First-principles data

crystal  space group  case  functional  lattice constant a [Å]  lattice constant b [Å]  lattice constant c [Å]  density [g/cm³]  mean distance to the nearest neighbour [Å]  shortest distance from C to its first shell of neighbours [Å]  lab value
AgC2N3  Pnma  -2% uniaxial strain along [001]  DFT (r2SCAN)  16.10  3.577  6.084  3.297  1.339  1.167  AgC2N3 (Pnma): a = 16.133, b = 3.612, c = 5.983 Å (diffraction, on the paper's own axes)